compound & symmetry & theory & mean atomic volume [Å³ per atom] & lab value \\
\hline
monoclinic EuCl2·2H2O & C2/m & r²SCAN+D3 & 16.2 & - \\
trigonal Cs2Ce(PO4)2 & P-3 & r²SCAN & 20.3 & - \\
orthorhombic U2Ge & Pnma & r²SCAN & 22.1 & - \\
monoclinic NOBr & Cm & HSE06+D3 & 20.7 & - \\
orthorhombic CsTaS3 & Pna21 & r²SCAN & 30.5 & - \\
rhombohedral Cs2KAl3F12 & R-3m & r²SCAN & 15.0 & - \\
orthorhombic AgCrZrS4 & Imma & r²SCAN & 20.6 & - \\
orthorhombic MoNiSiP & Pnma & GGA-PBE & 13.3 & - \\
LiAlP2S6 & P312 & r²SCAN & 20.1 & - \\
trigonal CaCl2 & P-3m1 & vdW-DF3-opt2 & 27.2 & CaCl2 (Pnnm): volume = 28.09 Å³/atom (diffraction) \\
orthorhombic NiCrO4 & Cmcm & r²SCAN+U & 11.6 & volume = 11.57 Å³/atom (diffraction) \\
Bi2AcO4I & P4/mmm & r²SCAN+rVV10 & 20.0 & - \\
Ta3Mo3BP2 & P-62m & r²SCAN & 14.0 & - \\
tetragonal KNa5Bi2 & P4/mmm & r²SCAN+rVV10 & 28.5 & - \\
tetragonal Tl2TeI6 & P4/mnc & r²SCAN+rVV10 & 40.0 & Tl2TeI6 (P21/c): volume = 40.12 Å³/atom (diffraction) \\
tetragonal Cu2Cd3Se4 & P-4m2 & r²SCAN+rVV10 & 24.1 & - \\
orthorhombic Li3BaCuSe3 & Pmma & r²SCAN+rVV10 & 20.2 & - \\
LaScSe3 & Cmcm & r²SCANh & 25.3 & - \\
Sc3NiPt2Sn3 & P-62m & r²SCAN & 18.7 & - \\
orthorhombic Cs2Rb2PtAg2 & I212121 & r²SCAN & 42.5 & - \\
rhombohedral Ce2Fe9Al8 & R-3m & GGA-PBE & 14.8 & - \\
tetragonal Sr2OTe & P4/nmm & HSE06 & 27.2 & - \\
orthorhombic Mn4FeSb5 & Cmcm & GGA-PBE & 19.4 & - \\
tetragonal GdCu2Si2 & I4/mmm & r²SCAN & 15.8 & volume = 15.37 Å³/atom (diffraction) \\